Calculated properties

r²SCAN+D3(BJ) predicts that Al$_3$InP$_3$As in Pmm2, #25 has a static dielectric constant of 10.3.
PBEsol gives RbSr2TlI6 in R3 a volume of 47.0 Å³/atom.
optB86b-vdW gives ZrYBa$_2$O$_6$ in C2/m, #12 (biaxially strained by +2.4% in the (001) plane) a density of states within about 0.2 eV of the Fermi level of 1.012 states/eV per atom.
LDA predicts that IrNaSe$_2$ in R3m, #160 has a formation energy of -0.58 eV/atom.
PBEsol predicts that SrLiP in P$\bar{6}$m2, #187 has a volume of 21.8 Å³/atom.
PBEsol gives AlGaN2 in P4/mmm (1 + 1 superlattice) a mean lattice thermal conductivity at 300 K of 26.67 W/(m K), a lattice thermal conductivity across the c axis at 300 K of 28.25 W/(m K), a lattice thermal conductivity along the c axis at 300 K of 23.52 W/(m K) and a mean lattice thermal conductivity at 300 K with a single isotope of each element of 26.83 W/(m K).
EAM (force field) gives NiCu4 in I4/m (remark: without LO-TO splitting) a highest zone-center phonon of 257 cm-1.
PBEsol predicts that AlGa$_2$InSb$_4$ in P$\bar{4}$2m, #111 has a formation energy of -0.09 eV/atom.
PET-OMAD-S (machine-learned potential) predicts that CuAg$_5$ in P4/mmm, #123 has an elastic constant C44 of 59.36 GPa, a Poisson's ratio (Hill average) of 0.364, a longitudinal speed of sound in a polycrystal of 3.961 km/s, a transverse speed of sound in a polycrystal of 1.833 km/s and an elastic Debye temperature of 245.3 K.
r²SCAN+SOC predicts that orthorhombic platinum silicide (uniaxial [001] strain of +1%) has a volume of 15.1 Å³/atom. Experiment gives unstrained PtSi (Pnma) a volume of 14.79 Å³/atom (diffraction).
HSE06+BSE gives BaZrO3 in I4/mcm (-1.5% biaxial strain in the (001) plane) a binding energy of the lowest direct exciton of 0.449 eV and a refractive index at 589 nm with excitons of 2.236.
PBEsol gives Pt$_3$Ru$_3$W$_2$ in P$\bar{6}$m2, #187 a volume of 14.4 Å³/atom.
HISS predicts that Nb3Se2Te4 in P3m1 (at 1 GPa) has a density of states within about 0.2 eV of the Fermi level of 0.794 states/eV per atom.
r²SCAN gives PbTl$_2$ICl$_3$ in Cm, #8 (remark: doubtful: it relaxed to a cell whose proportions differ from the given one's by over 8%) a formation energy of -1.14 eV/atom.
r²SCAN+SOC predicts that Sc$_3$SeS in P2/m, #10 has a density of states within about 0.2 eV of the Fermi level of 0.761 states/eV per atom.
PBEsol predicts that SnTi$_3$ in Pm$\bar{3}$m, #221 (uniaxial [111] strain of +1%, laterally clamped) has a density of states within about 0.2 eV of the Fermi level of 1.468 states/eV per atom, an energy relative to the unstrained cell of 1.340 meV/atom and a uniaxial stress, positive in tension of 2.393 GPa.
r²SCAN gives ZnCd$_5$SSe$_5$ in R3, #146 a formation energy of -0.79 eV/atom.
PBEsol predicts that Na2InAlSe4 in I-4 has a bulk modulus of 26 GPa.
HSE06+D3(BJ) predicts that MnSrAs in P4/nmm, #129 (remark: not the ground state; doubtful: it relaxed to a cell whose proportions differ from the given one's by over 8%) has a magnetic moment of 1.34 μB/atom.
optB88-vdW gives Zn$_6$AuCu$_2$Nb$_3$ in Cmmm, #65 a calculated band gap of 0.00 eV.
r²SCAN gives ZrHfCo$_4$Si$_4$ in Cmmm, #65 a lattice constant a of 5.246 Å, a lattice constant b of 9.573 Å, a lattice constant c of 5.246 Å, a density of 7.787 g/cm³ and a mean distance to the nearest neighbour of 2.351 Å.
r²SCAN gives HfSi$_5$C$_6$ in R3, #146 (biaxially strained by -1.5% in the (0001) plane) a lattice constant a of 5.447 Å, a lattice constant c of 15.26 Å, a density of 4.969 g/cm³, a mean distance to the nearest neighbour of 1.889 Å, a shortest distance from Si to its first shell of neighbours of 1.833 Å and a longest distance from Si to its first shell of neighbours of 1.984 Å.
r²SCAN gives Cu$_2$Ca$_2$AsSb in P$\bar{6}$m2, #187 a lattice constant a of 4.305 Å, a lattice constant c of 8.093 Å, a density of 5.164 g/cm³, a mean distance to the nearest neighbour of 2.708 Å, a shortest distance from Sb to its first shell of neighbours of 2.485 Å and a longest distance from Sb to its first shell of neighbours of 2.485 Å.
r²SCAN+D3(BJ)-ATM gives VRhZn in P4/nmm (-1% biaxial strain in the (001) plane) a volume of 13.2 Å³/atom.